Calculated properties

AlY3O6 (space group #8), biaxially strained by +2.4% in the (001) plane
functional: r2SCAN meta-GGA
theoretical direct band gap: 4.411 eV

FeAgK2F6 (space group #139)
functional: PBE+U
formation energy from the elements: -2.6 eV/atom

tausonite (STO)
functional: PET-MAD-S 1.6 (machine-learned potential)
remark: without LO-TO splitting
highest phonon wavenumber at q = 0 (without LO–TO splitting): 521 cm-1
experiment: highest zone-centre phonon = 546 cm⁻¹ (cubic perovskite, earlier experimental reports)

TiO2 (space group P42/nmc)
functional: DFT (PBE)
remark: doubtful: it includes the strain energy of another functional's geometry
total energy with respect to the P21/c structure: 76.90 meV atom⁻¹

CoFe7B4 (space group #38), under 2.5 GPa pressure
functional: optB86b-vdW
D(E) averaged from about 0.4 eV below to about 0.4 eV above EF: 0.846 states/eV per atom
near-EF spin polarization: -16.64 %
largest on-site spin moment: 1.913 μB

Ni2Pt3IrFe2 (space group #47)
functional: rVV10
remark: doubtful: it includes the strain energy of another functional's geometry
formation energy from the elements: -0.1 eV/atom

NbRb3S4 (space group #121), in the unit cell of Rb3NbSe4
functional: DFT (PBEsol)
theoretical direct band gap: 2.413 eV

Mo4SeS7 (space group Cm)
functional: HSE06@PBE
theoretical direct band gap: 1.858 eV

C54 TiSi2 (space group Fddd), -1.2% uniaxial strain along [100]
functional: DFT-LDA
maximum distance from Si to its first-shell neighbors: 2.737 Å
strain averaged over the two transverse directions: 0.177 %

Nb4BPS2 (space group #164)
functional: DFT (PBE)
D(E) averaged from about 0.2 eV below to about 0.2 eV above EF: 0.514 states/eV per atom

silicon dioxide (space group #70)
functional: HSE06@PBE
theoretical E_gap: 7.5 eV
experiment: SiO2 (quartz, P3121): band gap = 9.0 eV (approximate)

berlinite (AlPO4) (space group P3121)
functional: DFT-LDA
remark: doubtful
direction-averaged hole mass mh (harmonic mean): 3.655 m0

ZrSc2SiO7 (space group #36)
functional: DFT (PBE)
remark: doubtful
direction-averaged hole mass mh (harmonic mean): 1.621 m0

Nb3Mo3RhAl (space group Pmm2)
functional: DFT-LDA
theoretical density: 9.295 g/cm^3
mean distance to the closest neighbouring atom: 2.559 Å
cell length a: 4.997 Å
length of lattice vector b: 5.019 Å
cell length c: 4.961 Å
⟨dNN⟩ (Rh site, 12-fold coordination): 2.790 Å

tetragonal PTO, +1.5% [100] uniaxial strain
functional: PET-OMAD-S (machine-learned potential)
energy relative to the unstrained structure: 1.023 meV atom⁻¹
σ_uniaxial (tensile > 0): 1.936 GPa

tungsten triselenide (space group #130)
functional: DFT (PBE)
remark: without LO-TO splitting
highest phonon wavenumber at q = 0 (without LO–TO splitting): 341 cm-1